DFT results

We ran r2SCAN on Li6SbAs (space group P4/nmm) (2 + 2 superlattice) and found that its density ρ is 3.130 g/cm³, its average nearest-neighbor distance is 2.713 Å, its lattice parameter c is 12.71 Å, its average distance from Sb to its 8 nearest neighbors is 2.797 Å and its average distance from As to its 8 nearest neighbors is 2.683 Å.

We ran HSE06 on CdO (cadmium oxide) (space group F$\bar{4}$3m, no. 216) and found that its computed electronic band gap is 1.00 eV. Experiment gives CdO (Fm-3m) an optical gap of 2.5 eV (direct).

We ran HSE06+D3(BJ) on ZnS$_{2}$C$_{2}$O$_{6}$F$_{6}$ (space group R$\bar{3}$, no. 148) and found that its V/N is 13.1 A^3/atom.

When Y2CN2O2 (space group P63/mmc) is calculated with SevenNet-l3i5 (machine-learned potential), the V/N is 14.3 A^3/atom.

When NaLiMgSe$_{2}$ (sodium lithium magnesium selenide) (space group P3m1, no. 156) (in the unit cell of NaLiMgS$_{2}$) is calculated with ωB97X, the computed minimum direct energy gap is 8.354 eV.

We ran r2SCAN on RbSnInBr$_{6}$ (rubidium tin indium bromide) (space group P312, no. 149) and found that its mean electronic dielectric constant ε$_{∞}$ is 3.302 and its direction-averaged n(0) is 1.817.

We ran r2SCAN+SOC on the Sc-Ru-Zn compound Sc$_{2}$RuZn$_{2}$ (space group I4/mmm, no. 139) and found that its ΔH$_{f}$ is -0.47 eV/atom.

When tetragonal LaVO4 (space group I41/amd) is calculated with r2SCAN+D3(BJ), the total (electronic + ionic) dielectric constant is 11.7.

We ran B1WC on Ga2S2Te (space group Cc) (+3% uniaxial strain along [100]) and found that its computed electronic band gap is 2.68 eV.

When HgZn$_{2}$SeTe$_{2}$ (space group Imm2, no. 44) (+1% [010] uniaxial strain, lateral dimensions fixed) is calculated with BEEF-vdW, the elastic strain energy is 0.579 meV atom⁻¹ and the uniaxial stress (+ tensile, − compressive) is 0.636 GPa.

When Cu$_{2}$In$_{2}$S$_{3}$Te (space group C2, no. 5) (under +2.4% shear between [100] and [010]) is calculated with M05-2X, the computed minimum direct energy gap is 3.570 eV.

When KLi2F3 (space group I4/mmm) is calculated with r2SCAN, the ΔH$_{f}$ is -3.12 eV/atom.

We ran WC on Pd3Zn (space group Pm-3m) (+1.5% biaxial strain in the (001) plane) and found that its average DOS within approximately ±0.2 eV of the Fermi level is 1.022 states/eV per atom, its mean Fermi velocity ⟨v$_{F}$⟩ is 3.542 10⁵ m/s, its elastic strain energy is 1.661 meV atom⁻¹ and its avg. in-plane stress (+ = tension) is 1.065 GPa.

We ran WC on Sr$_{2}$CaPbTe$_{4}$ (strontium calcium lead telluride) (space group P2/m, no. 10) and found that its computed minimum direct energy gap is 2.025 eV.

We ran PBEsol on Mg$_{4}$TaNbN$_{6}$ (magnesium tantalum niobium nitride) (space group Cm, no. 8) (under 2.5 GPa pressure) (remark: without LO-TO splitting) and found that its highest Γ-point phonon frequency is 817 cm^-1.

We ran r2SCAN on ZrSiN2O (space group Cc) and found that its density ρ is 3.526 g/cm³, its average nearest-neighbor distance is 1.727 Å, its a-axis length is 10.10 Å, its b is 5.701 Å, its lattice parameter c is 5.346 Å and its ∠(a, c) of the conventional cell is 91.12 °.

When the Ti-Rh compound TiRh$_{5}$ (space group Cmmm, no. 65) (under 5 GPa pressure) is calculated with vdW-DF3-opt2, the V/N is 13.7 A^3/atom.

We ran r2SCAN+D4 on BeCu4S4Te (space group R3m) and found that its computed electronic band gap is 0.00 eV.

We ran r2SCAN on B1 BaTe and found that its V/N is 44.0 A^3/atom. Experimentally, it has a volume of 42.62 Å³/atom (diffraction).

When the Ti-W compound Ti$_{2}$W (space group I4/mmm, no. 139) is calculated with EAM (force field), the V/N is 17.0 A^3/atom.

We ran MACE-MPA-0+D3(BJ) (machine-learned potential) on TaTe$_{2}$H (space group R3m, no. 160) (remark: without LO-TO splitting) and found that its highest Γ-point phonon frequency is 964 cm^-1.

We ran PET-OMAD-S (machine-learned potential) on In$_{2}$GaAs$_{2}$P (space group Cm, no. 8) and found that its ΔH$_{f}$ is -0.24 eV/atom.

When S (space group P3$_{2}$21, no. 154) (+1.5% [0001] uniaxial strain, lateral dimensions fixed) is calculated with HSE06+D3, the average nearest-neighbor distance is 2.048 Å, the smallest first-neighbour distance of sulfur is 2.046 Å and the maximum distance from S to its first-shell neighbors is 2.051 Å.

We ran PBEsol on Ru3AgNi2 (space group P3m1) and found that its ΔH$_{f}$ is 0.17 eV/atom.